crystal & space group & system & functional & remark & result & experiment \\
\hline
HgPtF6 & R-3m & - & PBE0@PBE & - & computed energy band gap 4.31 eV & - \\
face-centered cubic Au & - & - & PBE & - & electronic DOS in a window of about ±0.2 eV centered on the Fermi energy 0.292 states/eV per atom; mean Fermi speed 13.27 10⁵ m/s; shear modulus (VRH average) 18.38 GPa; modulus of elasticity (Hill average) 52.82 GPa; C11 154.2 GPa; C12 132.6 GPa & shear modulus = 27.5 GPa, Young's modulus = 77 GPa (293 K), C11 = 192.3 GPa (fcc, 300 K), C12 = 162.98 GPa (single crystal, 296.5 K) \\
BiTaS$_{2}$Se$_{2}$ & P3m1, trigonal & - & PBE+D3(BJ) & - & electronic DOS in a window of about ±0.2 eV centered on the Fermi energy 0.706 states/eV per atom; shear modulus (VRH average) 17.00 GPa; modulus of elasticity (Hill average) 44.65 GPa; C11 111.2 GPa; C12 44.42 GPa; C13 12.38 GPa & - \\
RuCo & P3m1, trigonal & +0.8% uniaxial strain parallel to [0001] & PBEsol & - & magnetization M 0.59 Bohr magnetons per atom & - \\
GeSi$_{2}$C$_{3}$ & P3m1, trigonal & - & LDA & doubtful: it includes the strain energy of another functional's geometry & enthalpy of formation 0.54 eV/atom & - \\
FeNiB & Ima2, orthorhombic & - & PET-OMat-S (machine-learned potential) & - & enthalpy of formation -0.24 eV/atom & - \\
Hf$_{3}$SnO$_{8}$ & Amm2, orthorhombic & - & PBEsol & - & enthalpy of formation -3.13 eV/atom & - \\
SrFePt & Imma, orthorhombic & +1.2% uniaxial strain parallel to [100] & PBE & - & magnetization M 0.91 Bohr magnetons per atom & - \\
MnCoSi & F-43m & - & PBEsol & - & enthalpy of formation -0.11 eV/atom & - \\
infinite-layer CaFeO$_{2}$ & P4/mmm, tetragonal & - & LDA & - & magnetization M 0.66 Bohr magnetons per atom & - \\
ordered AlAs$_{0.5}$Sb$_{0.5}$ & P-4m2, tetragonal & -1% biaxial strain parallel to (001) & PBE & - & E$_{strained}$ − E$_{unstrained}$ 1.584 meV per atom; average in-plane stress (tensile positive) -0.938 GPa & - \\
cubic perovskite SrSnO$_{3}$ & - & - & PBEsol & - & low-frequency dielectric constant 78.5 & SrSnO3 (Pnma): static permittivity = 12 (ceramic) \\
CdMn$_{2}$O$_{3}$ & C2/m, monoclinic & magnetic moments reversed on every other (010) plane & LDA & - & magnetization M 0.00 Bohr magnetons per atom & - \\
NiAs-type MoN & P6$_{3}$/mmc, hexagonal & +1% uniaxial strain parallel to [11-20] & MACE-MPA-0 (machine-learned potential) & - & E$_{strained}$ − E$_{unstrained}$ 1.554 meV per atom; uniaxial normal stress (compression negative) 4.951 GPa & - \\
Cu2IrGa & Fm-3m & at 20 GPa & LDA & - & electronic DOS in a window of about ±0.2 eV centered on the Fermi energy 0.412 states/eV per atom; mean Fermi speed 7.264 10⁵ m/s & - \\
Pb$_{3}$ZrTi$_{2}$O$_{9}$ & Cm, monoclinic & - & PBEsol & - & computed E$_{g}$^dir 2.498 eV & - \\
PdAu$_{5}$Al$_{6}$ & C2/m, monoclinic & at the lattice parameters of PdNi$_{5}$Al$_{6}$ & PBEsol & - & electronic DOS in a window of about ±0.4 eV centered on the Fermi energy 0.200 states/eV per atom & - \\
Au$_{3}$Sn$_{2}$Cu$_{2}$Al$_{2}$ & P3m1, trigonal & - & SevenNet-0 (machine-learned potential) & - & lowest ω$_{opt}$(Γ) (< 0 if imaginary) 22.25 cm-1 & - \\
SnO$_{2}$ & P3$_{2}$21, trigonal & - & PBE & - & computed energy band gap 1.90 eV & SnO2 (rutile, P42/mnm): band gap = 3.8 eV (powder, UV-vis-NIR diffuse reflectance) \\
orthorhombic BaTiO$_{3}$ & - & - & rSCAN & - & computed energy band gap 2.76 eV & BaTiO3 (P4mm): band gap = 3.3 eV \\
NbSe2 & - & sheet & rev-vdW-DF2 & - & electronic DOS in a window of about ±0.2 eV centered on the Fermi energy 0.920 states/eV per atom; mean in-plane stiffness (2D Young's modulus) 78.94 N/m & - \\
ordered Zr$_{0.5}$Ti$_{0.5}$O$_{2}$ & Cmmm, orthorhombic & -1.6% biaxial strain parallel to (100) & PBE & - & longest O bond length in the first coordination shell 2.093 angstrom; perpendicular strain ε$_{⊥}$ along the (100) normal 0.745 % & - \\
MoS$_{2}$ & - & two-dimensional crystal & MS2 & without LO-TO splitting & highest Γ-point phonon frequency 480 cm-1 & - \\
chalcopyrite InGaP2 & I-42d & - & PBEsol & - & cell volume per atom 22.6 Å³/atom & - \\